| Compound | Space group | System | Functional | Cell volume per atom [Å³ per atom] | experiment |
|---|---|---|---|---|---|
| cubic tantalum disilicide | Fm-3m | - | DFT-PBEsol | 18.0 | TaSi2 (P6422): volume = 14.47 Å³/atom (diffraction) |
| L12 LaSn3 | Pm-3m | - | DFT (LDA) | 25.9 | volume = 27.17 Å³/atom (diffraction) |
| monoclinic intermetallic PtCu2 | C2/m | ε_biax = +1% in the (001) plane | MEAM (force field) | 13.1 | - |
| orthorhombic Al2Ga3As2Sb3 | Imm2 | - | PET-MAD-S 1.6+D3(BJ) (machine-learned potential) | 26.1 | - |
| monoclinic MoNbGe2Si2 | Pm | ε_biax = +1.5% in the (001) plane | DFT-PBE | 16.1 | - |
| orthorhombic lanthanum lutetium zirconium oxide LaLuZr2O7 | Imma | - | DFT-PBEsol | 13.3 | - |
| orthorhombic zirconium titanium selenide Zr3TiSe8 | Pmm2 | - | DFT (r2SCAN) | 27.6 | - |
| hexagonal Mo2NbCN2 | P-6m2 | ε_biax = -0.5% in the (11-20) plane | PET-OMat-S (machine-learned potential) | 10.5 | - |
| tetragonal lanthanum yttrium aluminum oxide LaYAl2O6 | P4/mmm | - | DFT-PBE | 10.7 | - |
| tetragonal cesium calcium chloride Cs3Ca2Cl7 | I4/mmm | - | MACE-MPA-0 (machine-learned potential) | 35.2 | - |
| omega-titanium | - | - | DFT (r2SCAN) | 17.0 | Ti (P63/mmc): volume = 17.64 Å³/atom (diffraction) |
| monoclinic tin silicide SnSi2 | C2/m | - | GFN1-xTB (tight binding) | 24.9 | - |